DFT results

GGA-PBEsol gives VCoSi (space group #62) (shear strain of +1.8% between the [100] and [010] directions) a calculated bandgap energy of 0.0 eV.
CHGNet 0.3.0 (machine-learned potential) predicts that B20 MnSi (ε_biax = +1% in the (110) plane, all other strains zero) has a strain-induced change in total energy of 2.229 meV per atom and an avg. in-plane stress (+ = tension) of 2.813 GPa.
GGA-PBEsol gives La6FeCoSn2 (space group #107) (uniaxial strain ∥ [100]: -2%) a calculated bandgap energy of 0.0 eV.
LDA predicts that Ga6IrTeSe (space group #189) (remark: doubtful: it includes the strain energy of another functional's geometry) has an energy relative to the P-62c ordering of 0.415 meV per atom.
r²SCAN gives TaNb2MoC4 (space group Cm) a DOS within ~0.2 eV of EF of 0.264 states/eV per atom.
GGA-PBEsol gives CaBi2ZrO6 (space group #146) (at 8 GPa) a median of the energy distribution of optical transitions of 6.149 eV.
GGA-PBEsol gives B2S3 (space group P3121) a static dielectric constant κ of 9.
WC predicts that NbCo4Pt (space group F-43m) has a DOS within ~0.2 eV of EF of 1.700 states/eV per atom, a spin polarisation of the electronic states near the Fermi level of -64.14 % and a largest atomic spin magnetic moment of 1.161 Bohr magnetons.
r²SCAN predicts that Cu2CdSnTe4 (space group #39) has a mean atomic volume of 30 Å^3/atom.
GGA-PBEsol gives orthorhombic BeSiN2 (space group #33) ((001) in-plane biaxial strain of +1.5%) a mean atomic volume of 9 Å^3/atom. Experiment gives unstrained BeSiN2 (Pna21) a volume of 8.36 Å³/atom (diffraction).
GGA-PBEsol predicts that HfZrIr2Co2Cd2 (space group #115) has a lowest ω_opt(Γ) (< 0 if imaginary) of 60.48 1/cm.
PET-OMat-S (machine-learned potential) predicts that Co3AgAu3 (space group I4mm) has a C44 of 43.54 GPa, a Poisson's ratio from the Hill-averaged bulk and shear moduli of 0.420, an isotropic aggregate VP of 3.473 km s⁻¹, a polycrystalline shear wave velocity of 1.291 km s⁻¹ and a Debye characteristic temperature from elastic data of 176.9 K.
HSE06+BSE predicts that Si3GeC4 (space group Amm2) (at 6 GPa) has a RI at 589 nm (incl. excitons) of 2.708.
r²SCAN gives La2Y2PtCu3 (space group #8) an enthalpy of formation of -0.5 eV/atom.
HSE gives LiFeSn2O6 (space group #146) (↑↑↓ spin order) a calculated bandgap energy of 3.6 eV.
HSE gives Ba2CoAl (space group #160) a lowest ω_opt(Γ) (< 0 if imaginary) of 30.27 1/cm.